[DFT-r2SCAN] tetragonal LuCuSn2 (space group P4/nmm): computed band gap = 0.00 eV
[SevenNet-l3i5 (machine-learned potential)] rhombohedral AuRhO2 (space group R-3m): formation energy = -0.45 eV per atom
[DFT-r2SCAN] tetragonal CsRb2MnO4 (space group I-42m), at 0.5 gigapascals: largest spin moment on one atom = 1.562 μB
[DFT-r2SCAN] cubic BaCaHf2O6 (space group Fm-3m) (remark: doubtful): hole mass (harmonic mean over directions) = 1.302 m_e
[DFT-r2SCAN] hexagonal Mo3InO9 (space group P6mm): density of states within about 0.4 eV of the Fermi level = 0.203 states/eV per atom, spin polarisation near the Fermi level = 67.59 %, largest spin moment on one atom = 0.326 μB
[DFT-HSE06] cubic double perovskite Ba2LuBiO6: volume = 15.5 Å³ per atom
[DD-RSH-CAM] trigonal SrHfP2O8 (space group P-3m1): computed band gap = 8.27 eV
[PBE0] tetragonal Yb4Sb2O (space group I4/mmm) (remark: 4f levels left out): computed band gap = 1.80 eV
[WC] cubic Au9In4 (space group P-43m), -1.5% (001) biaxial strain: density of states within about 0.4 eV of the Fermi level = 0.227 states/eV per atom
[HSE06+D3] CH6BF4N3 (space group R3m), at 1 GPa: computed band gap = 7.41 eV [experiment: CH6BF4N3 (R3m) at ambient pressure: optical gap = 6.42 eV (UV transmission cut-off edge)]
[MACE-MPA-0+D3(BJ) (machine-learned potential)] rhombohedral HgIn4As4Te (space group R3m): formation energy = -0.15 eV per atom
[DFT-r2SCAN] tetragonal Y4CuZn (space group P4/mmm): volume = 26.0 Å³ per atom
[DFT (LDA)] cubic lithium hexahydridoplatinate(IV) (space group Fm-3m): volume = 7.7 Å³ per atom
[DFT-r2SCAN] tetragonal IrPd2 (space group I4/mmm), at 4 gigapascals: density of states within about 0.2 eV of the Fermi level = 1.682 states/eV per atom, mean Fermi velocity = 3.356 10⁵ m/s
[PET-MAD-S 1.6 (machine-learned potential)] cubic Cd4Te3Se (space group P-43m), -0.8% (001) biaxial strain: energy relative to the unstrained cell = 0.518 meV/atom, mean in-plane stress, positive in tension = -0.303 GPa
[r²SCAN+D3(BJ)] 1T-SiTe2 (space group P-3m1), +3% uniaxial strain along [11-20]: density of states within about 0.2 eV of the Fermi level = 0.377 states/eV per atom, mean Fermi velocity = 5.055 10⁵ m/s, energy relative to the unstrained cell = 3.085 meV/atom, uniaxial stress, positive in tension = 1.280 GPa